| formula | space group | case | theory | remark | result | experiment |
|---|---|---|---|---|---|---|
| rhombohedral LiMn₃Fe₂O₈ | R3m | at 6 GPa | DFT-PBEsol | - | magnetic moment per atom 0.86 μB/atom | - |
| Cd4S3Se | R3m | - | DFT-PBE | doubtful | average electronic part of the relative permittivity 6.813; orientationally averaged refractive index in the long-wavelength limit 2.610 | CdSe0.25S0.75 (alloy, P63mc): refractive index = 2.32 (film, transmission) |
| PbSi4Ge5 | I-4m2 | - | revTPSS | - | density of electronic states g(E) within roughly 0.2 eV on either side of the Fermi level 0.061 states/eV per atom | - |
| SrTi2ZrO6 | P4/mmm | at 8 GPa | DFT-PBEsol | - | lattice parameter along the a axis 3.809 angstrom; cell length c 7.562 angstrom; mass per unit volume 5.610 g/cc; mean NN distance 2.037 angstrom; minimum first-shell coordination distance d_min of Sr 2.693 angstrom; longest Sr–neighbour distance in the first coordination sphere 2.824 angstrom | - |
| monoclinic GaVTe₄ | P2/m | -1.5% uniaxial strain along [001] | DFT-PBE | - | magnetic moment per atom 0.00 μB/atom | - |
| monoclinic GaAl₇As₈ | C2/m | -2.25% uniaxial strain along [100] | DFT-PBEsol | - | density of electronic states g(E) within roughly 0.4 eV on either side of the Fermi level 0.220 states/eV per atom; strain energy per atom 4.168 meV/atom; σ (uniaxial, tension positive) -3.318 GPa | - |
| trigonal VFeC | P3m1 | -0.8% uniaxial strain along [0001] | DFT-PBEsol | - | Fermi-surface average of v_F 2.258 10⁵ m/s; maximum atom-resolved spin moment 0.862 μ_B; strain energy per atom 0.676 meV/atom; σ (uniaxial, tension positive) -2.313 GPa | - |
| face-centered cubic palladium | - | - | DFT-PBE | - | density of electronic states g(E) within roughly 0.2 eV on either side of the Fermi level 2.241 states/eV per atom; Fermi-surface average of v_F 2.782 10⁵ m/s; G_H 46.71 GPa; VRH Young's modulus 128.4 GPa; elastic stiffness constant C11 206.1 GPa; elastic stiffness constant C12 153.2 GPa | shear modulus = 43 GPa (polycrystal, coarse-grained, fully dense), Young's modulus = 121 GPa (isotropic mean value), C11 = 227 GPa (fcc, 300 K), C12 = 176.1 GPa (0 K, adiabatic) |
| rhombohedral Bi₂RuAlO₆ | R3̄ | - | MACE-MPA-0 (machine-learned potential) | - | K_0 113 GPa | - |
| GeZr2SiO8 | Imm2 | - | DFT (LDA) | doubtful: it includes the strain energy of another functional's geometry | energy relative to the Cmm2 ordering with 60% unlike pairs 0.526 meV/atom | - |
| VWMoSi6 | Fmm2 | - | DFT-PBE | - | enthalpy of formation -0.42 eV per atom | - |
| alpha-PbO2-type tin(IV) oxide | Pbcn | - | DFT-PBEsol | - | cell volume per atom 11.9 Å³ per atom | SnO2 (P42/mnm): volume = 11.92 Å³/atom (diffraction) |
| trigonal Ge₂BiSbTe₅ | P3m1 | - | HSEsol | - | theoretical electronic band gap 0.64 eV | - |
| monoclinic NaPVO₄ | C2/c | - | PBE+U | - | enthalpy of formation -2.53 eV per atom | - |
| orthorhombic Cd₂SnS₂Se | Imm2 | - | DFT (LDA) | - | density of electronic states g(E) within roughly 0.2 eV on either side of the Fermi level 0.168 states/eV per atom | - |
| cubic lanthanum hexaboride | Pm3̄m | - | DFT-PBEsol | without LO-TO splitting | maximum zone-center phonon frequency (no LO-TO splitting) 1292 cm^-1 | highest zone-centre phonon = 1256 cm⁻¹ (single crystal, A1g mode, highest of the Raman-active modes, Raman scattering) |
| CSi2 | Cm | - | GFN1-xTB (tight binding) | - | cell volume per atom 14.3 Å³ per atom | - |
| rhombohedral Hg₅S₃SeTe | R3m | - | Stillinger-Weber (force field) | - | minimum optical phonon frequency ω_min at the Γ point (imaginary modes negative) 26.57 cm^-1 | - |
| B2 ErZn | - | - | DFT-PBEsol | not the ground state | elastic stiffness constant C12 42.18 GPa; elastic stiffness constant C44 50.08 GPa; maximum atom-resolved spin moment 2.435 μ_B; Hill-averaged Poisson ratio 0.242; longitudinal wave velocity of the polycrystalline aggregate 3.356 km/s; polycrystalline transverse sound velocity 1.957 km/s | - |
| B1 aluminium nitride | - | - | GW (G0W0@PBE) | - | theoretical electronic band gap 6.04 eV | AlN (phase not stated): band gap = 6.2 eV (extrapolated to 0 K, Varshni fit) |
| Ag2CuSn | Pmm2 | - | DFT-PBEsol | - | cell volume per atom 16.8 Å³ per atom | - |
| tetragonal NaCuO | P4/mmm | - | DFT-PBE | - | enthalpy of formation -0.91 eV per atom | - |
| HfTaGe2 | P4/mmm | - | DFT-PBEsol | - | density of electronic states g(E) within roughly 0.2 eV on either side of the Fermi level 0.500 states/eV per atom; Fermi-surface average of v_F 4.989 10⁵ m/s; G_H 62.62 GPa; VRH Young's modulus 164.3 GPa; elastic stiffness constant C11 226.1 GPa; elastic stiffness constant C12 168.5 GPa | - |
| cubic strontium titanium trioxide | - | +2.4% biaxial strain in the (001) plane | DFT-PBE | - | strain energy per atom 13.76 meV/atom; average in-plane stress (tensile positive) 7.410 GPa | - |